At the MACE-MPA-0 (machine-learned potential) level, FePtPdCu [F-43m, no. 216] shows a volume of 14 Å³/atom.
According to DFT-HSE06, BaCr2O5 [Pmmn] (+3% uniaxial strain along [001]) has a volume of 14 Å³/atom.
At the DFT-HSE06 level, Ca5MgTe5S [Cm, no. 8] (under biaxial strain of +1.5% in the (100) plane, other dimensions fixed) shows a computed band gap of 2.4 eV.
In experiments on BiTe (P-3m1), the formation enthalpy is -34 kJ/mol, or -0.1762 eV/atom (298 K, EMF of concentration cells). At the DFT-PBEsol level, BiTe (bismuth monotelluride) [Fm-3m, no. 225] shows an energy of formation of -0.1 eV/atom.
At the DFT-HSE06 level, MgZrO3 (magnesium zirconate) [R-3c, no. 167] shows a density of 4.536 g/cm³, a mean distance to the nearest neighbour of 1.978 Å, a lattice constant a of 5.389 Å, a lattice constant c of 14.28 Å and a mean distance from the Mg site to its 3 nearest neighbours of 1.949 Å.
According to DFT-r2SCAN, Hg3WN4 [I-42m, no. 121] (+2% strain along the [001] axis, no transverse cell relaxation) has a mean distance to the nearest neighbour of 2.053 Å and a shortest distance from N to its first shell of neighbours of 1.886 Å.
At the M06-SX level, CaMn2O5 [Pmmn, no. 59] (+2% strain applied along the [001] axis) shows a computed smallest direct gap of 2.468 eV and a largest spin moment on one atom of 2.981 μB.
According to PET-OMAD-S (machine-learned potential), NbPt [R-3m, no. 166] has an elastic Debye temperature of 281.0 K.
According to EAM (force field), Fe2Co3 [P3m1, no. 156] has a volume of 11 Å³/atom.
At the DFT-PBEsol level, CsMgF3 [Pm-3m] (started as Pm-3m) shows an energy of formation of -3.2 eV/atom.
At the DFT-r2SCAN level, RbRuF6 (rubidium hexafluororuthenate(V)) [R-3m, no. 166] shows a bulk modulus of 22 GPa.
At the DFT-PBEsol level, CaBNO5 [P3121] shows a hole mass (harmonic mean over directions) of 1.431 m_e.
Measurements on unstrained MnGe (B20 cubic, P213) find an ordered moment of 1.83 μB (for Mn, 10 K, neutron powder diffraction). According to DFT-HSE06, MnGe (manganese monogermanide) [P213, no. 198] (ε_biax = -2% in the (111) plane) has a density of states within about 0.2 eV of the Fermi level of 0.333 states/eV per atom, a spin polarisation near the Fermi level of -19.98 % and a largest spin moment on one atom of 3.032 μB.
At the DFT-r2SCAN level, MgB2GeO6 [R-3] shows a volume of 9 Å³/atom.
According to DFT-r2SCAN, Lu2OS2 [P21/c, no. 14] (under 2.5 GPa) has a computed band gap of 3.1 eV.
According to DFT-PBEsol, In2WO6 [C2/m] has an energy of formation of -1.8 eV/atom.
At the DFT-PBEsol level, MgCdS2 [P4/mmm, no. 123] (under 6 GPa) (remark: doubtful: the gap is so narrow that the bands may be crossed or inverted) shows a computed band gap of 0.0 eV.
According to DFT-r2SCAN, Co3FeNi4 [Cm, no. 8] (remark: doubtful: it includes the strain energy of another functional's geometry) has an energy of formation of 0.0 eV/atom.
At the Stillinger-Weber (force field) level, CdSe (cadmium selenide) [P42/mnm, no. 136] (ε_biax = +4.5% in the (100) plane) shows an energy relative to the unstrained cell of 29.81 meV/atom and a mean in-plane stress, positive in tension of 3.484 GPa.
At the DFT-HSE06 level, Ba3La6CoIr2 [P-31m, no. 162] shows a computed band gap of 0.0 eV.
At the DFT-PBEsol level, U2Ni2In [P4/mbm, no. 127] (under biaxial strain of +2.4% in the (001) plane, other dimensions fixed) shows a mean distance to the nearest neighbour of 2.795 Å, a shortest distance from U to its first shell of neighbours of 2.744 Å and a longest distance from U to its first shell of neighbours of 2.810 Å.
According to DFT-HSE06, Na2ThP2 [P-3m1, no. 164] has a computed band gap of 2.0 eV.
At the MS1 level, MnP-type molybdenum monoarsenide (under biaxial strain of +2% in the (001) plane, other dimensions fixed) shows a density of states within about 0.2 eV of the Fermi level of 0.572 states/eV per atom.
According to r2SCAN+rVV10, Ti5Rh4Al [P4/mmm, no. 123] (keeping the Ti5Mo4Al lattice) has a density of states within about 0.2 eV of the Fermi level of 1.288 states/eV per atom.
At the r2SCAN+rVV10 level, Sc2CoVO6 [R3, no. 146] shows a volume of 11 Å³/atom.
According to MACE-MPA-0 (machine-learned potential), Bi2RuAlO6 [R-3m, no. 166] has a lowest optical phonon at the zone centre (negative if imaginary) of -173.9 cm⁻¹.
At the DFT-HSE06 level, CoAu3 [Pm-3m, no. 221] (remark: not the ground state) shows a density of states within about 0.2 eV of the Fermi level of 0.228 states/eV per atom and a largest spin moment on one atom of 2.082 μB.
According to DFT-r2SCAN, LaY2RhPd2Ge3 [Amm2, no. 38] has an energy of formation of -1.0 eV/atom.
At the DFT-PBEsol level, CdHgSSe [P3m1, no. 156] (ε_biax = -2.4% in the (0001) plane) (remark: without LO-TO splitting) shows a top optical phonon of 263 cm-1.
At the DFT-PBEsol level, InGaS3 [P61, no. 169] (under 3 GPa) shows a volume of 21 Å³/atom.
According to SOGGA, Rb2KHg3Bi2 [R-3m] has a density of states within about 0.2 eV of the Fermi level of 0.760 states/eV per atom.
At the PET-MAD-S 1.6 (machine-learned potential) level, Ge4Sn2S3Te3 [P3m1, no. 156] shows a volume of 26 Å³/atom.